First-principles data

## Mg2Pd2Al [#71]
EAM (force field) results
remark: doubtful: it relaxed to a cell whose proportions differ from the given one's by over 8%; without LO-TO splitting
highest-frequency Γ mode without LO–TO splitting: 312 cm-1

## Al6PAs4Sb [#156], using the Ga6PAs4Sb cell parameters
GGA-PBEsol results
remark: without LO-TO splitting
highest-frequency Γ mode without LO–TO splitting: 430 cm-1

## Sr2BaBN3 [P4/mmm]
vdW-DF3-opt2 results
remark: without LO-TO splitting
highest-frequency Γ mode without LO–TO splitting: 1639 cm-1

## W4Ru3 [#160]
GGA-PBEsol results
remark: without LO-TO splitting
highest-frequency Γ mode without LO–TO splitting: 215 cm-1

## diamond (C), under uniaxial strain of +1.2% in the [111] direction
GGA-PBEsol results
remark: without LO-TO splitting
highest-frequency Γ mode without LO–TO splitting: 1307 cm-1
experiment: unstrained C (diamond, Fd-3m): highest zone-centre phonon 1332 cm⁻¹ (single crystal, T2g, Raman)

## CaCdVO4 [#8]
GGA-PBEsol results
remark: without LO-TO splitting
highest-frequency Γ mode without LO–TO splitting: 683 cm-1

## AlPGeS [#156]
LDA results
remark: without LO-TO splitting
highest-frequency Γ mode without LO–TO splitting: 448 cm-1

## Zr2GaP [#166]
HSE results
remark: without LO-TO splitting
highest-frequency Γ mode without LO–TO splitting: 377 cm-1

## TaNb3 [#129]
SevenNet-0 (machine-learned potential) results
remark: without LO-TO splitting
highest-frequency Γ mode without LO–TO splitting: 144 cm-1

## Ca2AlBiO6 [I4/m]
GGA-PBEsol results
remark: without LO-TO splitting
highest-frequency Γ mode without LO–TO splitting: 721 cm-1

## Sc2SbO2 [#139]
HSE results
remark: without LO-TO splitting
highest-frequency Γ mode without LO–TO splitting: 609 cm-1

## Sr2MgCrO6 [#87]
GGA-PBEsol results
remark: without LO-TO splitting
highest-frequency Γ mode without LO–TO splitting: 772 cm-1

## β-V2O5 [P21/m], +1.2% biaxial strain in the (001) plane
r2SCAN+D3(BJ) results
remark: without LO-TO splitting
highest-frequency Γ mode without LO–TO splitting: 1100 cm-1
experiment: unstrained V2O5 (P21/m): highest zone-centre phonon 1017 cm⁻¹ (powder, Raman spectroscopy)

## Na2ScInBr6 [#146]
PET-MAD-S 1.6 (machine-learned potential) results
remark: without LO-TO splitting
highest-frequency Γ mode without LO–TO splitting: 233 cm-1

## PtAg5 [#65]
HSE results
remark: without LO-TO splitting
highest-frequency Γ mode without LO–TO splitting: 166 cm-1

## CaWO4 [I41/a], +2.25% shear strain between [110] and [001]
HISS results
remark: without LO-TO splitting
highest-frequency Γ mode without LO–TO splitting: 979 cm-1
experiment: unstrained CaWO4 (scheelite, I41/a): highest zone-centre phonon 912 cm⁻¹ (single crystal, Raman, Ag mode)

## CsYSeTe [R3m], on the lattice of CsAcSeTe
GGA-PBEsol results
remark: without LO-TO splitting
highest-frequency Γ mode without LO–TO splitting: 154 cm-1

## NbPd2Sn [#225]
MACE-MPA-0 (machine-learned potential) results
remark: without LO-TO splitting
highest-frequency Γ mode without LO–TO splitting: 160 cm-1

## Sr2AgHg [Amm2]
GGA-PBEsol results
remark: without LO-TO splitting
highest-frequency Γ mode without LO–TO splitting: 118 cm-1

## Ti3RuCN3 [#160]
PET-MAD-S 1.6 (machine-learned potential) results
remark: without LO-TO splitting
highest-frequency Γ mode without LO–TO splitting: 647 cm-1

## BeCd3Se4 [I-42m]
GGA-PBEsol results
remark: without LO-TO splitting
highest-frequency Γ mode without LO–TO splitting: 459 cm-1

## BeGeAs2 [I-42d]
r²SCAN results
remark: without LO-TO splitting
highest-frequency Γ mode without LO–TO splitting: 542 cm-1

## In4NPAs2 [#160], under uniaxial strain of -1% in the [1-100] direction
GGA-PBEsol results
remark: without LO-TO splitting
highest-frequency Γ mode without LO–TO splitting: 494 cm-1

## Sc4HfTiIr6 [#12], (100) plane strained biaxially by +1%, remaining dimensions unchanged
r²SCAN results
remark: without LO-TO splitting
highest-frequency Γ mode without LO–TO splitting: 286 cm-1

## VGe2 [#139]
LDA results
remark: without LO-TO splitting
highest-frequency Γ mode without LO–TO splitting: 251 cm-1

## TaWVC3 [R3]
PET-OMAD-S (machine-learned potential) results
remark: without LO-TO splitting
highest-frequency Γ mode without LO–TO splitting: 642 cm-1

## chalcopyrite CuBSe2 [I-42d], -1.5% uniaxial strain along [001]
GGA-PBEsol results
remark: without LO-TO splitting
highest-frequency Γ mode without LO–TO splitting: 589 cm-1

## Ga3BP3Sb [#38]
PET-MAD-S 1.6 (machine-learned potential) results
remark: without LO-TO splitting
highest-frequency Γ mode without LO–TO splitting: 599 cm-1

## MgHfNi2 [#225]
SOGGA results
remark: without LO-TO splitting
highest-frequency Γ mode without LO–TO splitting: 312 cm-1

## ilmenite-type MnNiO3, (0001) plane strained biaxially by -3%, remaining dimensions unchanged
r²SCAN results
remark: without LO-TO splitting
highest-frequency Γ mode without LO–TO splitting: 722 cm-1

## AlB2-type VB2 [P6/mmm], -1.5% uniaxial strain along [0001]
LDA results
remark: without LO-TO splitting
highest-frequency Γ mode without LO–TO splitting: 950 cm-1

## LaScZn2 [P4/mmm]
r²SCAN results
remark: without LO-TO splitting
highest-frequency Γ mode without LO–TO splitting: 195 cm-1